When rock salt NNb is calculated with SCAN, the density of states within about 0.2 eV of the Fermi energy is 0.471 states/eV per atom and the mean Fermi velocity ⟨vF⟩ is 8.539 10⁵ m/s.

We ran GGA-PBEsol on CaNb2O6Pb (#99) and found that its formation energy per atom is -2.46 eV/atom.

We ran vdW-DF-cx on Pt2Si4TaTi (#10) and found that its calculated band gap is 0.00 eV.

When AgI6K2W (#225) is calculated with PET-MAD-S 1.6 (machine-learned potential), the Voigt–Reuss–Hill shear modulus is 7.50 GPa, the isotropic Young's modulus in the Voigt–Reuss–Hill (VRH) scheme is 20.40 GPa, the elastic stiffness c11 is 40.48 GPa, the elastic stiffness c12 is 16.26 GPa and the elastic stiffness c44 is 5.39 GPa.

When TaVO5 (P2/m) (at 15 GPa) is calculated with GGA-PBEsol, the CBM effective mass is 0.87 m_e.

We ran PBE0@PBE on SSeSn (#186) (+0.75% equibiaxial strain in (0001)) and found that its calculated min. direct gap is 2.293 eV.

When B2 AlNi is calculated with revTPSS, the density of states within about 0.2 eV of the Fermi energy is 0.412 states/eV per atom, the mean Fermi velocity ⟨vF⟩ is 7.364 10⁵ m/s, the Voigt–Reuss–Hill shear modulus is 80.99 GPa, the isotropic Young's modulus in the Voigt–Reuss–Hill (VRH) scheme is 210.5 GPa, the elastic stiffness c11 is 224.9 GPa and the elastic stiffness c12 is 150.3 GPa. As measured, it has a shear modulus of 71.5 GPa (B2, 298 K), a Young's modulus of 184 GPa (293 K), a C11 of 204.6 GPa (single crystal) and a C12 of 143.2 GPa (single crystal).

We ran GGA-PBE on CuGaO2 (#33) (-0.5% equibiaxial strain in (100)) and found that its calculated min. direct gap is 0.206 eV. In the lab, unstrained CuGaO2 (Pna21) shows a band gap of 1.47 eV (powder, diffuse reflectance absorption edge).

When CsGaTe2 (#15) (-3% equibiaxial strain in (010)) is calculated with GGA-PBEsol, the calculated band gap is 1.51 eV.

We ran PBE+D3(BJ) on Br2CuI2In (#10) and found that its unit-cell parameter a is 6.429 Å, its length of lattice vector b is 4.109 Å, its unit cell dimension c is 6.774 Å, its ρ_calc is 5.499 g/cc, its nearest-neighbor distance averaged over all atoms is 2.699 Å and its conventional unit-cell parameter β is 92.44 deg.

We ran r²SCAN on YInAl2N4 (C2/m) (remark: doubtful) and found that its hole effective mass (harmonic mean over directions) is 1.002 m_e.

When CNTaW (#8) is calculated with PET-MAD-S 1.6 (machine-learned potential), the min. optical phonon freq. at Γ (imag. as negative) is 167.7 cm⁻¹.